Simulation summary

Experimentally, unstrained SiC (zincblende, F-43m) has an electron mass of 0.31 m_e. 3C-silicon carbide (uniaxial strain ∥ [110]: -2.4%, transverse dimensions constant) was studied in GFN1-xTB (tight binding), where its average electron effective mass equals 0.42 m_e.

Within GGA-PBEsol, ScGaN2 (space group P3m1) is found to have an average electron effective mass of 0.26 m_e.

As measured, CdTe (zincblende, F-43m) at ambient pressure has an electron mass of 0.096 m_e (298 K). zinc-blende cadmium telluride (space group F-43m) (at a pressure of 4 GPa) was studied in r2SCAN meta-GGA, where its average electron effective mass equals 0.10 m_e.

Within GGA-PBE, ScInN2 (space group R-3m) is found to have an average electron effective mass of 0.43 m_e.

Rb2PtC2 (space group P-3m1) (+3% (0001) biaxial strain, out-of-plane dimension fixed) was studied in GGA-PBEsol, where its average electron effective mass equals 0.26 m_e.

hexagonal lanthanum oxysulfide (+0.8% (0001) biaxial strain) was studied in DFT-LDA, where its average electron effective mass equals 0.96 m_e.

Within GGA-PBEsol, cubic BAs (space group F-43m) (+1.6% biaxial strain in the (111) plane) is found to have an average electron effective mass of 0.30 m_e.

Within WC, LiF (space group Fm-3m) is found to have an average electron effective mass of 0.88 m_e.

Experimentally, ZnS (zincblende, F-43m) at ambient pressure has an electron mass of 0.34 m_e (average mass at zone centre). zinc-blende ZnS (space group F-43m) (at 4.5 GPa) was studied in AM05, where its average electron effective mass equals 0.18 m_e.

Within GGA-PBE, ZrSiC2 (space group R3m) (+0.75% uniaxial strain along [0001]) is found to have an average electron effective mass of 0.49 m_e.

AlBP2 (space group P3m1) (-0.5% (11-20) biaxial strain) was studied in GGA-PBE, where its average electron effective mass equals 0.29 m_e.

Experiment gives RbI (Fm-3m) an electron mass of 0.365 mₑ (the bare band mass, the polaron's being 0.72). Within r2SCAN meta-GGA, CsCl-type RbI (space group Pm-3m) is found to have an average electron effective mass of 0.30 m_e.

Within r2SCAN meta-GGA, K2MgI4 (space group I4/mmm) is found to have an average electron effective mass of 0.64 m_e.

Within DFT-LDA, antifluorite potassium telluride (-2% (001) biaxial strain) is found to have an average electron effective mass of 0.28 m_e.

In the lab, unstrained ZnO (P63mc) shows an electron mass of 0.3 m_e. Within GGA-PBE, wurtzite ZnO (space group P63mc) (+1.5% biaxial strain in the (0001) plane) is found to have an average electron effective mass of 0.13 m_e.

ScAl2N3 (space group I-4m2) was studied in DFT-LDA, where its average electron effective mass equals 0.46 m_e.